Simulation summary

GeSi3 [Imm2], +1.5% biaxial strain in the (010) plane
functional: Tersoff (force field)
remark: without LO-TO splitting
highest optical phonon frequency at Γ: 514 cm^-1
observed: Si0.75Ge0.25 (diamond-type random alloy, Fd-3m): highest zone-centre phonon 502 cm⁻¹ (film, 300 K, Raman scattering)

CaCu2Si2 [No. 139], under 8 GPa
functional: DFT-LDA
remark: without LO-TO splitting
highest optical phonon frequency at Γ: 470 cm^-1